DFT results

Calculations on cubic CdSe$_2$ (Pa-3, cubic) (at the lattice parameters of CuSe$_2$) with DFT-PBEsol yield a mean nearest-neighbour distance of 2.375 angstrom and an average nearest-neighbor distance at the 6-coordinate Cd site of 2.542 angstrom.
Calculations on trigonal AlBP$_2$ (P-3m1, trigonal) (P = 1 GPa) with DFT (LDA) yield a density of states N(E) averaged over approximately E$_F$ ± 0.2 eV of 0.294 states/eV per atom.
Calculations on orthorhombic lithium orthoniobate (Pnma, orthorhombic) (at the lattice parameters of Li$_3$VO$_4$) with DFT (LDA) yield an average electron effective mass of 4.39 m_0.
Calculations on tetragonal Na$_5$AuO$_2$S (P4/mmm, tetragonal) ((001)-plane biaxial strain: -2.4%) with DFT-PBE yield an out-of-plane strain ε$_⊥$ for the (001) orientation of 1.202 %.
Calculations on orthorhombic Ge$_2$ZrNbO$_6$ (Amm2, orthorhombic) with SCAN (remark: doubtful: it includes the strain energy of another functional's geometry) yield an enthalpy of formation of -2.25 eV atom⁻¹.
With EAM (force field), we obtain for Fe7Ni (Im-3m) (+1.6% biaxial strain in the (111) plane, other dimensions held) a strain energy E$_s$ of 8.393 meV per atom and an average in-plane stress (tensile positive) of 7.029 GPa.
Calculations on hexagonal PtPdGe (P-62m, hexagonal) with SevenNet-l3i5 (machine-learned potential) yield a Voigt–Reuss–Hill shear modulus of 21.59 GPa, a Young's modulus E in the Hill approximation of 61.93 GPa, a C$_{11}$ of 198.9 GPa, a C$_{12}$ of 151.4 GPa, a C$_{13}$ of 142.5 GPa and a C$_{33}$ of 165.1 GPa.
Calculations on cubic CoCu$_2$ (Fm-3m, cubic) with DFT (LDA) yield a softest optical mode frequency at q = 0 (negative if unstable) of 198.1 cm^-1.
With PBE0@PBE, we obtain for a sheet of GeBi$_2$Te$_4$ (+2% uniaxial strain along the shortest lattice vector) a computed band gap of 1.23 eV.
With HSEsol, we obtain for a sheet of Sb2Se2Te a computed band gap of 1.17 eV.
With DFT-PBE, we obtain for monoclinic NaAg$_4$Br$_5$ (C2/m, monoclinic) ((001)-plane biaxial strain: +1.6%) (remark: doubtful) a directional harmonic mean hole mass ⟨1/m$_h$*⟩⁻¹ of 0.758 m_0.
Calculations on rhombohedral HfNb$_4$C$_5$ (R-3m, rhombohedral) ((0001) in-plane biaxial strain of +2.4%, no out-of-plane cell relaxation) with DFT-PBE yield a strain energy E$_s$ of 26.53 meV per atom and an average in-plane stress (tensile positive) of 14.89 GPa.
Calculations on cubic potassium manganese fluoride (ferromagnetic order) with DFT-r2SCAN yield a volume of 14.6 Å3/atom. Measurements on KMnF3 (Pm-3m) find a volume of 14.68 Å³/atom (240 K, diffraction).
With SevenNet-l3i5 (machine-learned potential), we obtain for trigonal Hg$_2$SSe (P3m1, trigonal) an enthalpy of formation of -0.17 eV atom⁻¹.
Calculations on Zr2VRu3Si3 (Amm2) with SevenNet-0 (machine-learned potential) yield a volume of 15.3 Å3/atom.
With LDA (VWN), we obtain for zinc-blende vanadium nitride (F-43m, cubic) a density of states N(E) averaged over approximately E$_F$ ± 0.2 eV of 1.053 states/eV per atom, a Fermi velocity averaged over the Fermi surface of 2.319 10⁵ m/s and a largest local magnetic moment (spin contribution) of 0.000 μB.
Calculations on hexagonal ScCo$_3$B$_2$ (P6/mmm, hexagonal) ((11-20)-plane biaxial strain: -1.5%) with DFT-PBE yield a density of states N(E) averaged over approximately E$_F$ ± 0.2 eV of 0.528 states/eV per atom, a strain energy E$_s$ of 6.601 meV per atom and an average in-plane stress (tensile positive) of -7.019 GPa.
Calculations on C15 HfV$_2$ (Fd-3m, cubic) with DFT-r2SCAN yield a density of states N(E) averaged over approximately E$_F$ ± 0.2 eV of 2.365 states/eV per atom.
Calculations on tetragonal strontium hafnate (P4/mbm, tetragonal) (+0.75% uniaxial deformation along [110]) with CHGNet 0.3.0+D3(BJ) (machine-learned potential) yield a volume of 13.8 Å3/atom.
With DFT-PBEsol, we obtain for monoclinic BaSrSb$_4$O$_{12}$ (P2/m, monoclinic) (+2.25% uniaxial deformation along [100]) a computed minimum direct energy gap of 2.849 eV.
Calculations on rhombohedral Cs$_2$Ni$_3$TiF$_{12}$ (R-3m, rhombohedral) with PBE+U yield a largest local magnetic moment (spin contribution) of 1.840 μB.
With PET-MAD-S 1.6 (machine-learned potential), we obtain for As1 Br1 Mg2 (R3m, rhombohedral) a softest optical mode frequency at q = 0 (negative if unstable) of 49.29 cm^-1.
Calculations on orthorhombic La$_2$Co$_3$ (Cmce, orthorhombic) (+2% uniaxial deformation along [100]) with DFT-PBE yield a distance from Co to its farthest first-shell neighbor of 2.446 angstrom and a ⟨ε$_⊥$⟩ of -0.925 %.
Calculations on hexagonal Cd$_2$Bi (P6$_3$/mmc, hexagonal) with PBE+SOC (remark: doubtful) yield a density of states N(E) averaged over approximately E$_F$ ± 0.2 eV of 0.522 states/eV per atom.